r2SCAN+U gives CsCo3O6 (cesium cobalt oxide) (C2, no. 5) an atomic volume of 14.5 Å³ per atom.
r2SCAN predicts that LiIn2SbO6 (R3, no. 146) has an E_f of -1.81 eV/atom.
r2SCAN predicts that YIn2N3 (yttrium indium nitride) (Cmc21, no. 36) has an atomization energy per atom of 4.51 eV/atom.
r2SCAN gives LiLuMo2O8 (lithium lutetium molybdenum oxide) (P2, no. 3) a crystallographic density Dx of 5.81 g/cm^3, an energy above the convex hull of competing phases of 30 meV atom⁻¹ and an atomization energy per atom of 5.89 eV/atom.
r2SCAN0 predicts that YP3O9 (C2221) has an atomic volume of 12.5 Å³ per atom. Measurements on YP3O9 (P21/m) find a volume of 14.33 Å³/atom (diffraction).
r2SCAN+rVV10 predicts that intermetallic Mn2NiBe (P4mm, no. 99) has a magnetic moment of 0.00 μB/atom.
r2SCAN+rVV10 gives SbSeI (P3m1) a crystallographic density Dx of 5.53 g/cm^3, an energy above the convex hull of competing phases of 47 meV atom⁻¹ and an atomization energy per atom of 2.64 eV/atom. As measured, SbSeI (Pnma) has a density of 5.88 g/cm³ (298 K, X-ray).
r2SCAN predicts that Li2Mg4GeAs2 (P-3m1) has an E_f of -0.70 eV/atom.
an optimally tuned hybrid (PBE-based) predicts that BeB2O4 (R-3, no. 148) has a computed Eg^dir − Eg (optimally tuned hybrid) of 0.00 eV, an optimally tuned αSR of 36.2 % and a spatial spread of the Wannier orbital on which the hybrid functional is tuned of 0.76 Å².
r2SCAN predicts that HfZr2Al (P4/mmm) has an atomic volume of 20.7 Å³ per atom.
r2SCAN gives W3Os4B3 (tungsten osmium boride) (P63mc, no. 186) an atomic volume of 12.1 Å³ per atom.
r2SCAN+rVV10 predicts that TlInSb2O8 (Imm2) has a magnetic moment of 0.00 μB/atom.